Within r²SCAN, orthorhombic LaMoN3 (Ama2, orthorhombic) is found to have a volume of 16.3 Å³/atom.
CrVO4-type indium orthovanadate was studied in BLYP, where its volume equals 14.8 Å³/atom. As measured, InVO4 (Cmcm) has a volume of 13.53 Å³/atom (diffraction).
trigonal Ba3FeTa2O9 (P-3m1, trigonal) (-1.5% (0001) biaxial strain) was studied in r2SCAN+rVV10, where its volume equals 13.3 Å³/atom.
Within HISS, WPtNi2Ge2 (P4mm) is found to have a volume of 13.3 Å³/atom.
rhombohedral Mo2CoPtAl8 (R3, rhombohedral) (-1.5% (10-10) biaxial strain) was studied in PET-OMat-S (machine-learned potential), where its volume equals 14.6 Å³/atom.
Within PET-OMat-S (machine-learned potential), orthorhombic Cu2InSn (Pmmn, orthorhombic) (Pmmn before relaxation) is found to have a volume of 19.2 Å³/atom.
Within HSE, tetragonal YFeIn5 (P4/mmm, tetragonal) is found to have a volume of 23.3 Å³/atom.
Within GFN1-xTB (tight binding), Mo2S3 (P21/m) (+0.75% biaxial strain in the (001) plane) (remark: doubtful: it relaxed to a cell whose proportions differ from the given one's by over 8%) is found to have a volume of 18.9 Å³/atom. In the lab, unstrained Mo2S3 (P21/m) shows a volume of 16.48 Å³/atom (diffraction).